{"formula": "ScInAl2N4", "sg": "I-4", "case": "-3% biaxial strain in the (001) plane", "xc": "optB88-vdW", "volume [A^3/atom]": 12.4}
{"formula": "Mo1 S8 Sn2 W1", "sg": "Pmm2", "case": "+1.5% axial strain in the [100] direction", "xc": "r2SCAN+rVV10", "computed energy band gap [eV]": 0.00}
{"formula": "BaSrSbCl", "sg": "P4/mmm", "xc": "PET-OMat-S (machine-learned potential)", "formation energy per atom [eV/atom]": -1.62}
{"formula": "NbRh3", "sg": "Pm-3m", "xc": "CHGNet 0.3.0 (machine-learned potential)", "polycrystalline longitudinal sound velocity [km s⁻¹]": 5.213, "polycrystalline transverse sound velocity [km s⁻¹]": 2.109, "Debye temperature from elastic constants [K]": 288.7}
{"formula": "hcp titanium", "xc": "LDA (VWN)", "density of states within about 0.2 eV of the Fermi energy [states/eV per atom]": 1.093}
{"formula": "Ag1 In1 Li2", "sg": "F-43m", "xc": "DFT-PBEsol", "cell parameter a [Å]": 6.480, "density ρ [g/cm3]": 5.775, "mean nearest-neighbour distance [Å]": 2.806, "experiment": "a = 6.572 Å (diffraction)"}
{"formula": "Bi8 Te9", "sg": "R-3m", "case": "+2.25% axial strain in the [11-20] direction", "xc": "PBE+D3(BJ)", "E(ε) − E(0) [meV/atom]": 2.357, "tension-positive uniaxial stress [GPa]": 0.992}
{"formula": "zinc-blende mercuric selenide", "xc": "DFT-HSE06", "computed energy band gap [eV]": 0.00, "experiment": "band gap 0.0 eV (zero-gap material)"}
{"formula": "Ge1 O6 Si2", "sg": "C222", "case": "-1.5% biaxial strain parallel to (001), zero out-of-plane strain", "xc": "DFT-PBEsol", "E(ε) − E(0) [meV/atom]": 5.639, "half-trace of the in-plane stress tensor (compression negative) [GPa]": -3.773}
{"formula": "Fe2 Si2 Y1", "sg": "I4/mmm", "xc": "vdW-DF-cx", "density of states within about 0.2 eV of the Fermi energy [states/eV per atom]": 0.877}
{"formula": "Al1 In1 P2", "sg": "P-4m2", "case": "-2% axial strain in the [001] direction", "xc": "DFT-PBEsol", "cell parameter a [Å]": 4.036, "unit cell dimension c [Å]": 5.551, "density ρ [g/cm3]": 3.741, "mean nearest-neighbour distance [Å]": 2.416, "shortest P nearest-neighbour distance [Å]": 2.381, "longest P bond length in the first coordination shell [Å]": 2.522}
{"formula": "PdCdP4", "sg": "Pc", "xc": "DFT-PBEsol", "volume [A^3/atom]": 17.8}
{"formula": "Al1 As4 B1 In2", "sg": "P3m1", "xc": "DFT-PBEsol", "formation energy per atom [eV/atom]": 0.04}
{"formula": "Al1 Li2 Ni1 O4", "sg": "C2/m", "case": "-3% (001) biaxial strain", "xc": "DFT-PBEsol", "longest Al bond length in the first coordination shell [Å]": 1.919, "perpendicular strain ε_⊥ along the (001) normal [%]": 2.504}
{"formula": "C1 Ge1 Si2", "sg": "Pmn21", "case": "-0.75% (001) biaxial strain", "xc": "DFT-PBEsol", "longest C bond length in the first coordination shell [Å]": 1.971, "perpendicular strain ε_⊥ along the (001) normal [%]": 0.673}
{"formula": "gallium antimonide (GaSb)", "case": "+4.5% (001) biaxial strain", "xc": "PW91", "E(ε) − E(0) [meV/atom]": 25.52, "half-trace of the in-plane stress tensor (compression negative) [GPa]": 2.973}
{"formula": "Mo1 O6 V3", "sg": "R3", "case": "ε = +2.4% along [0001], all other strain components zero", "xc": "DFT-PBE", "remark": "doubtful", "density of states within about 0.2 eV of the Fermi energy [states/eV per atom]": 0.373, "near-E_F spin polarization [%]": 65.64, "largest local magnetic moment (spin contribution) [μB]": 1.320, "E(ε) − E(0) [meV/atom]": 6.194, "tension-positive uniaxial stress [GPa]": 8.692}
{"formula": "Ge1 Ni4 Si1", "sg": "P-6m2", "xc": "revPBE", "density of states within about 0.2 eV of the Fermi energy [states/eV per atom]": 0.586}
{"formula": "Lu3 P4 Zr1", "sg": "Pm-3m", "xc": "DFT-r2SCAN", "remark": "doubtful", "density of states within about 0.2 eV of the Fermi energy [states/eV per atom]": 0.172}
{"formula": "Ba2 Fe1 O6 V1", "sg": "Pmm2", "case": "-3% (100) biaxial strain", "xc": "DFT-PBEsol", "density of states within about 0.2 eV of the Fermi energy [states/eV per atom]": 0.267, "near-E_F spin polarization [%]": -30.03, "largest local magnetic moment (spin contribution) [μB]": 2.828, "half-trace of the in-plane stress tensor (compression negative) [GPa]": -5.061}
{"formula": "Mo4SSe3Te4", "sg": "P3m1", "case": "+1.6% biaxial strain in the (0001) plane", "xc": "PBE+D3(BJ)", "E(ε) − E(0) [meV/atom]": 5.897, "half-trace of the in-plane stress tensor (compression negative) [GPa]": 2.888}
{"formula": "cubic LAO", "case": "+1.6% (001) biaxial strain", "xc": "DFT (LDA)", "m_e* [m₀]": 0.50}
{"formula": "39R-silicon carbide", "sg": "R3m", "xc": "GFN1-xTB (tight binding)", "computed min. direct gap [eV]": 2.943, "experiment": "SiC (3C, F-43m): smallest direct gap 6.0 eV (298 K)"}
{"formula": "RbGaOSe", "sg": "Pmm2", "xc": "MACE-MPA-0 (machine-learned potential)", "remark": "without LO-TO splitting", "highest phonon wavenumber at q = 0 (without LO–TO splitting) [1/cm]": 429}